Simulation summary

| compound | space group | case | expt. | method | result |
|---|---|---|---|---|---|
| rhombohedral La6UO12 | R-3 | - | a = 10.468, c = 9.982 Å (diffraction) | DFT-PBEsol | lattice constant a 10.39 Å; lattice constant c 9.909 Å |
| hexagonal Y3Au2Ag3 | P-62m | (10-10)-oriented surface, 19.1 Å slab | - | PET-OMat-S (machine-learned potential) | surface energy 1.15 J/m2 |